Simulation summary

At the r2SCAN+SOC level, antifluorite Li2Se (Fm-3m) (at 8 GPa) shows a theoretical smallest direct gap of 4.775 eV.
When BaSe (NaCl type, Fm-3m) at ambient pressure is measured, the smallest direct gap is 3.66 eV (single crystal, 2 K, direct gap at X point). According to GW (G0W0@PBEsol), rocksalt barium monoselenide (at 4 GPa) has a theoretical smallest direct gap of 3.013 eV.
In the lab, unstrained Mg2Si (Fm-3m) shows a smallest direct gap of 2.17 eV (roughly, at 77 K, by reflectivity). According to LAK, cubic Mg₂Si (dimagnesium silicide) (#225) (+3% uniaxial strain along [001], other dimensions held) has a theoretical smallest direct gap of 2.523 eV.
In the lab, BP (F-43m) shows a smallest direct gap of 4.25 eV (film, photo- and electroreflectance). At the GGA-PBEsol level, zincblende boron monophosphide (at 2 GPa) shows a theoretical smallest direct gap of 3.391 eV.
According to HSE06@PBE, rhombohedral PbHgO₂ (#166) (on the lattice of BaHgO2) has a theoretical smallest direct gap of 3.120 eV.
At the GGA-PBEsol level, tetragonal SnZrSe₄ (#82) shows a theoretical smallest direct gap of 1.069 eV.
Measurements on unstrained InGaO3 (β-Ga2O3 type, C2/m) find a band gap of 3.3 eV (approximate). At the HSE06@PBE level, InGaO₃ II (-1.6% uniaxial strain along [0001]) shows a theoretical smallest direct gap of 3.430 eV.
At the GGA-PBEsol level, rhombohedral NaInSe₂ (#166) (at 1 GPa) shows a theoretical smallest direct gap of 1.272 eV.